When La2PPt2Sb (space group P3m1) is calculated with GGA-PBEsol, the elastic constant C33 is 115.4 GPa, the elastic constant C44 is 40.62 GPa, the Poisson's ratio (Hill average) is 0.336, the longitudinal speed of sound in a polycrystal is 3.986 km/s, the transverse speed of sound in a polycrystal is 1.981 km/s and the elastic Debye temperature is 233.6 K.
When C6Hf2Ta3V(100) surface (space group C2/m) (9.4 Å film) is calculated with HSE06 hybrid DFT (remark: doubtful: it includes the strain energy of another functional's geometry), the surface energy is 3.76 J/m².
When a palladium-on-aluminum substitution in AlMn (space group Pm-3m) (1 in 16) is calculated with r2SCAN meta-GGA, the density of states within about 0.4 eV of the Fermi level is 0.530 states/eV per atom, the spin polarisation near the Fermi level is -37.84 %, the net spin moment of the cell is 53.66 μB and the largest spin moment on one atom is 3.539 μB.
When a fluorine-on-oxygen substitution (site 2 of 5) in O2Si (space group Cmc21) (1 in 16) is calculated with r²SCAN+D3(BJ)-ATM, the net spin moment of the cell is 1 μB and the largest spin moment on one atom is 0.080 μB.
We ran HSE06+D3(BJ) on the neutral platinum vacancy (next to 3 Se and 3 Te) in PtSeTe (space group P-3m1) (36-atom cell) and found that its density of states within about 0.4 eV of the Fermi level is 0.259 states/eV per atom.
We ran HSEsol on the (101) surface of RhAuIn4 (space group P4/mmm) (7.4 Å film) (remark: doubtful) and found that its density of states within about 0.2 eV of the Fermi level is 0.403 states/eV per atom.
When AgCl6Cs2Fe double perovskite is calculated with r²SCAN+rVV10 (remark: not the ground state), the net moment is 0.50 μB per atom.
In experiments on FePt (P4/mmm), the band gap is 0 eV (metallic, no gap). When FePt (space group Pmma) is calculated with MS-PBEl, the calculated band gap is 0.00 eV.
We ran r2SCAN meta-GGA on Zn substituting for Au in Pd2AuGa2 (space group P4/mbm) (1 in 6) and found that its substitution energy is 0.07 eV.
When a neutral Al vacancy (5-fold site) in SrPtAl6 (space group P4/mmm) (32-atom cell, from the pure elements) is calculated with HSE06 hybrid DFT (remark: doubtful: it includes the strain energy of another functional's geometry), the defect formation energy is 1.35 eV.
When a neutral Zr vacancy in HfZrFe4 (space group F-43m) (24-atom cell) is calculated with r2SCAN meta-GGA, the density of states within about 0.4 eV of the Fermi level is 0.611 states/eV per atom, the spin polarisation near the Fermi level is -28.92 %, the net spin moment of the cell is 27.93 μB and the largest spin moment on one atom is 2.476 μB.
When AgAu4Pd4(100) surface (space group I4/mmm) (16.9 Å film) is calculated with EAM (force field), the surface energy is 1.49 J/m².
We ran HISS on AuIn8(100) surface (space group I4/mmm) (19.6 Å film) and found that its density of states within about 0.2 eV of the Fermi level is 0.327 states/eV per atom.
We ran optB88-vdW on Ge substituting for Pd in TiPd2 (space group I4/mmm) (1 in 18) and found that its density of states within about 0.4 eV of the Fermi level is 0.589 states/eV per atom.
We ran GGA-PBEsol on Ga4Ni8Sc2TaZr (space group Imm2) and found that its bulk modulus is 158 GPa.
When Zr6RuSi2 (space group P-62m) is calculated with DFT-LDA, the volume is 18.7 Å³ per atom.
When NiPd5 (space group R32) is calculated with GGA-PBEsol, the density of states within about 0.2 eV of the Fermi level is 1.854 states/eV per atom, the spin polarisation near the Fermi level is -59.61 %, the shear modulus (Hill average) is 55.60 GPa, the Young's modulus (Hill average) is 152.8 GPa, the elastic constant C11 is 295.8 GPa and the elastic constant C12 is 166.9 GPa.
In the lab, O2Sn (Pbcn) shows a band gap of 3.74 eV (film, optical transmission). When a phosphorus-on-tin substitution in α-PbO2-type O2Sn (space group Pbcn) (1 in 8) is calculated with HSE06 hybrid DFT, the calculated widest gap near the Fermi level is 2.304 eV and the calculated gap between filled and empty levels is 0.000 eV.
When K2SrCdBi2 (space group P-4m2) is calculated with GGA-PBEsol, the bulk modulus is 19 GPa.
When an arsenic-on-selenium substitution in H2HfSe (space group R3m) (1 in 16) is calculated with r²SCAN+D3(BJ), the calculated widest gap near the Fermi level is 0.738 eV and the calculated gap between filled and empty levels is 0.000 eV.
When a neutral Zr vacancy in ZrNb5N6 (space group R32) (48-atom cell, from the pure elements) is calculated with SevenNet-l3i5 (machine-learned potential), the defect formation energy is 3.49 eV.
We ran r2SCAN meta-GGA on AgGdSi(10-10) surface (space group P-62m) (12.1 Å film) and found that its calculated band gap is 0.00 eV.
We ran GGA-PBEsol on the neutral phosphorus vacancy (7-fold site) in Ni12P7U2 (space group P-6) (42-atom cell) and found that its mean outward shift of the defect site's first shell of neighbours is -0.023 Å and its largest shift of a host atom is 0.118 Å.
We ran r2SCAN meta-GGA on HfSi2Zr (space group Pmc21) and found that its density of states within about 0.4 eV of the Fermi level is 0.269 states/eV per atom and its energy of mixing from HfSi and ZrSi in the Pnma structure is 1.851 meV/atom.